Calculations on SnGeO2 (Cmc21) with SCAN yield a hole mass (harmonic mean over directions) of 0.959 m_e. With DFT-PBE, we obtain for Li₂MgNi (P-43m) an energy of formation of 0.0 eV per atom. With PET-OMAD-S (machine-learned potential), we obtain for rhombohedral Bi (R-3m) a volume of 34 Å³ per atom. As measured, it has a volume of 34.99 Å³/atom (4 K, diffraction). With PBE0@PBE, we obtain for LiAgF₂ (R-3m) (-1% uniaxial strain along [1-100]) a computed smallest direct gap of 5.657 eV. Calculations on Ge2Sc2STe4 (Cm) with DFT-PBEsol yield an energy of formation of -0.7 eV per atom. With PBE+D3(BJ), we obtain for CuInO₂ (P3m1) (+3% uniaxial strain along [0001]) a density of states within about 0.2 eV of the Fermi level of 0.456 states/eV per atom, a mean Fermi velocity of 1.805 10⁵ m/s, an energy relative to the unstrained cell of 2.819 meV/atom and a uniaxial stress, positive in tension of 2.091 GPa. Calculations on a sheet of Pb3GeSSe2Te with DFT-PBE yield a lattice constant a of 4.326 Å, a lattice constant b of 8.713 Å, a mean distance to the nearest neighbour of 2.748 Å and a height between the outermost atoms of 3.149 Å. Calculations on SiNbO4 (R-3m) with MACE-MPA-0 (machine-learned potential) yield an elastic constant C11 of 214.2 GPa, an elastic constant C12 of 278.9 GPa, an elastic constant C13 of 245.5 GPa, an elastic constant C33 of 424.1 GPa and an elastic constant C44 of 224.1 GPa. With DFT-PBEsol, we obtain for TiSSe (P6₃mc) (on the lattice of MoSSe) a density of states within about 0.2 eV of the Fermi level of 0.409 states/eV per atom. With PET-OMat-S (machine-learned potential), we obtain for Cu3Au-type PdCu₃ (+1% biaxial strain in the (001) plane) (remark: without LO-TO splitting) a top optical phonon of 232 cm⁻¹. Calculations on Fe₃GaO₆ (R3) (+1% biaxial strain in the (0001) plane) with DFT-PBE yield a largest spin moment on one atom of 3.799 μB, an energy relative to the unstrained cell of 1.977 meV/atom and a mean in-plane stress, positive in tension of 3.355 GPa. Calculations on InGa2Sb3 (Imm2) with PET-OMat-S (machine-learned potential) yield a bulk modulus of 41 GPa.